compound, space group, system, method, remark, result, lab value
In2TeSe, No. 160, -, PBE+D3(BJ), -, isotropic shear modulus μ (Hill approximation) 13.36 GPa; Hill-averaged Young's modulus 34.06 GPa; second-order elastic constant C11 54.54 GPa; second-order elastic constant C12 16.25 GPa; second-order elastic constant C13 15.02 GPa; second-order elastic constant C33 32.54 GPa, -
antiferrodistortive STO, -, -1% uniaxial strain along [001], DFT-r2SCAN, -, computed band gap 2.28 eV, "unstrained SrTiO3 (perovskite, I4/mcm): band gap = 3.26 eV (single crystal, 3 K, optical absorption)"
HFeS2, No. 63, at 12 GPa, DFT (LDA), doubtful, computed band gap 0.00 eV, -
GaAlBN3, No. 156, -, rev-vdW-DF2, -, formation enthalpy -0.26 eV/atom, -
La2RuAlO6, No. 123, at 16 GPa, DFT-PBEsol, -, atomic volume 10.7 Å3/atom, -
ScSbSe2Te, -, nanosheet, DFT-PBEsol, doubtful, ionization potential (IP) 4.68 eV, -
molybdenum trichloride, -, nanosheet, HSE06@PBE, not the ground state, ionization potential (IP) 5.83 eV, -
AlGa2N3, No. 36, +2.4% uniaxial strain along [010], WC, -, atomic volume 11.3 Å3/atom, -
YSc2In2N5, No. 44, -1% biaxial strain in the (001) plane, r2SCAN+D3(BJ)+SOC, -, computed band gap 1.35 eV, -
willemite-II silicon nitride, -, -1.5% biaxial strain in the (110) plane, DFT-PBEsol, -, static k value 9.6, unstrained Si3N4 (amorphous): static permittivity = 7.5 (298 K)
Pt4GeSi3, No. 160, -, vdW-DF-C09, -, atomic volume 15.3 Å3/atom, -
SnGe3S4, Pm, -, DFT (LDA), -, computed band gap 0.87 eV, "Ge0.75Sn0.25S (Pnma): band gap = 1.4 eV (nanostructure, diffuse reflectance)"
cadmium metasilicate, No. 167, -, DFT-PBE, -, formation enthalpy -1.83 eV/atom, CdSiO3 (phase not stated): formation enthalpy = -1189 kJ/mol (298 K)
AlB5P6, No. 38, at 1 GPa, DFT-r2SCAN, -, electronic DOS in a window of about ±0.4 eV centered on the Fermi energy 0.058 states/eV per atom, -
Ba2CuWO6, Fm-3m, +1.2% shear strain between [110] and [001], DFT-PBEsol, -, ⟨d_NN⟩ 2.133 Å; d_min(W–first shell) 1.933 Å; longest W bond length in the first coordination shell 1.933 Å, -
CoPdSi2, P21, +3% uniaxial strain along [010], DFT-PBEsol, -, atomic volume 12.3 Å3/atom, -